Calculated properties

1. Fe3Ge (space group Pm-3m, no. 221): SCAN heat of formation -0.16 eV atom⁻¹
2. MoSe2, sheet: PBEsol EA 3.76 eV
3. Mo2AlAuO8 (space group P2, no. 3): PBE mean distance between the gold site and the 6 closest atoms 2.288 Å
4. h-BN (space group P63/mmc): LDA minimum optical phonon frequency ω_min at the Γ point (imaginary modes negative) 40.69 cm^-1
5. rock-salt ScAs (space group Fm-3m): MS2 density of states N(E) averaged over approximately E_F ± 0.2 eV 0.117 states/eV per atom
6. CaF2 (space group Fm-3m): PBE Hill-averaged shear modulus G_H 38.20 GPa, E_VRH 98.49 GPa, elastic constant C11 154.5 GPa, elastic constant C12 39.46 GPa, elastic constant C44 28.88 GPa [experiment: shear modulus = 42.72 GPa (fluorite, 295.5 K, Hill average of single-crystal constants, pulse ultrasonic), Young's modulus = 110 GPa, C11 = 165 GPa (293 K), C12 = 46 GPa (293 K), C44 = 33.7 GPa (single crystal, 298 K, adiabatic)]
7. CdO (space group F-43m, no. 216): revPBE K_0 85 GPa [experiment: CdO (monteponite, Fm-3m): bulk modulus = 148 GPa (isothermal)]
8. rock-salt LiBr (space group Fm-3m, no. 225), at 1.5 GPa: GW (G₀W₀@PBE) computed electronic band gap 7.37 eV [experiment: LiBr (Fm-3m) at ambient pressure: band gap = 7.6 eV]
9. InTi (space group P4/mmm, no. 123): PBEsol K_0 109 GPa
10. MnBaS3 (space group P63/mmc, no. 194): PET-OMat-S (machine-learned potential) volume per atom 22.2 Å3/atom
11. Li2BiAsO6 (space group R3): MACE-MPA-0 (machine-learned potential) volume per atom 11.4 Å3/atom
12. ZnCd2Cl6 (space group C2/m, no. 12), ε_biax = +1.6% in the (010) plane: GLLB-SC (remark: doubtful) reciprocal of the direction-averaged inverse hole effective mass 1.661 m₀